{"formula": "(001) Ca2MnN3 surface", "sg": "P-1", "case": "5.8 Å film", "xc": "r2SCAN", "magnetic moment [Bohr magnetons per atom]": 0.17}
{"formula": "KGaPo2", "sg": "I4/mcm", "case": "Pb(Ga) center, 1 in 8", "xc": "revPBE0", "remark": "doubtful", "total spin magnetic moment of the cell [Bohr magnetons]": 1}
{"formula": "CaAgBi", "sg": "Cmc2_1", "case": "V(Ca)^0 center, 24-atom cell, from the pure elements", "xc": "PET-OMAD-S (machine-learned potential)", "formation enthalpy [eV]": 2.63}
{"formula": "ordered Mg0.5Zn0.5O", "sg": "P3m1", "case": "V(O)^0 center (site 4 of 6), 36-atom cell", "xc": "PBE0@PBE", "computed largest eigenvalue gap in the neighborhood of the Fermi level [eV]": 2.611, "computed E_LUMO − E_HOMO [eV]": 2.611, "experimental value": "Mg0.5Zn0.5O (alloy): band gap = 4.5 eV (film)"}
{"formula": "(10-10) MnCuGa surface", "sg": "P6_3/mmc", "case": "10.6 Å film", "xc": "HSE06", "computed band gap [eV]": 0.00}
{"formula": "Ti4In2C", "sg": "I41/amd", "case": "(001) surface, 12.7 Å film", "xc": "HSE06", "density of states N(E) averaged over approximately EF ± 0.2 eV [states/eV per atom]": 0.669}
{"formula": "CeNi2Al3", "sg": "P6/mmm", "case": "Lu substituting for Ce, 1 in 6", "xc": "r²SCAN+rVV10+SOC", "density of states N(E) averaged over approximately EF ± 0.4 eV [states/eV per atom]": 1.077}
{"formula": "CoPd6Zn", "sg": "P4/mmm", "xc": "PBEsol", "density of states N(E) averaged over approximately EF ± 0.4 eV [states/eV per atom]": 1.109, "spin polarisation near the Fermi level [%]": -32.56, "maximum site-projected spin moment [Bohr magnetons]": 2.061}
{"formula": "(11-20) ordered Sn0.2Ge0.8S0.4Te0.6 surface", "sg": "R3m", "case": "8.1 Å film", "xc": "LDA", "ionization energy [eV]": 4.94}
{"formula": "YLuO3", "sg": "R3c", "xc": "SevenNet-0+D3(BJ) (machine-learned potential)", "remark": "without LO-TO splitting", "ω_max(Γ) [cm^-1]": 597}
{"formula": "Mg7In2", "sg": "P-31m", "case": "O(i)^0 center, 27-atom cell, In-rich", "xc": "MACE-MPA-0 (machine-learned potential)", "formation enthalpy [eV]": -4.67}
{"formula": "(110) Co2Pt3 surface", "sg": "I4/mmm", "case": "3.8 Å film", "xc": "HSE06", "computed band gap [eV]": 0.00}
{"formula": "Hf5Ga2C3", "sg": "P-1", "case": "Hf(i)^0 center, 30-atom cell", "xc": "HSE06", "density of states N(E) averaged over approximately EF ± 0.4 eV [states/eV per atom]": 0.196}
{"formula": "Y4Al2O", "sg": "I4/mmm", "xc": "PBEsol", "mean atomic volume [A^3/atom]": 23.3}
{"formula": "(010) PbSn2Te3 surface", "sg": "Immm", "case": "15.9 Å film", "xc": "HSE06", "computed smallest direct gap [eV]": 0.816}
{"formula": "Ba3SrNb2O9", "sg": "P-3m1", "case": "Sc(Nb) center, 1 in 4", "xc": "PBE0", "computed E_LUMO − E_HOMO [eV]": 2.448, "total spin magnetic moment of the cell [Bohr magnetons]": 2, "maximum site-projected spin moment [Bohr magnetons]": 0.565}
{"formula": "Li2LaBiSe4", "sg": "P2/m", "case": "Sb(Se) center (next to 2 Bi, 1 La and 3 Li), 1 in 16", "xc": "HSE06", "computed largest eigenvalue gap in the neighborhood of the Fermi level [eV]": 0.539, "computed E_LUMO − E_HOMO [eV]": 0.000}
{"formula": "D019 Fe3Sn", "xc": "r2SCAN", "a-axis length [Å]": 5.484, "cell length c [Å]": 4.349, "experimental value": "a = 5.463, c = 4.355 Å (powder X-ray diffraction)"}
{"formula": "zinc-blende BAs", "case": "Cr(B) center, 1 in 27", "xc": "r2SCAN", "total spin magnetic moment of the cell [Bohr magnetons]": 3, "maximum site-projected spin moment [Bohr magnetons]": 2.821}
{"formula": "(110) Au3Sn2Bi2 surface", "sg": "C2/m", "case": "8.1 Å film", "xc": "r²SCAN+SOC", "work function [eV]": 4.07}
{"formula": "La3GeN", "sg": "P4/mbm", "xc": "HSE06", "computed band gap [eV]": 0.00}
{"formula": "Al2O3", "sg": "Cm", "case": "neutral O vacancy (3-fold site), 30-atom cell, O-rich", "xc": "MACE-MPA-0 (machine-learned potential)", "formation enthalpy [eV]": 7.33}
{"formula": "Y4Si5Ge", "sg": "C2/m", "xc": "r2SCAN", "density ρ [g/cc]": 4.656, "average nearest-neighbor distance [Å]": 2.686, "a-axis length [Å]": 7.243, "lattice parameter b [Å]": 8.447, "cell length c [Å]": 7.235, "β (conventional cell) [deg]": 113.6}
{"formula": "Sn3PtS7Te", "sg": "R3m", "case": "Al substituting for Sn, 1 in 6", "xc": "PET-OMAD-S (machine-learned potential)", "energy of substitution [eV]": -0.96}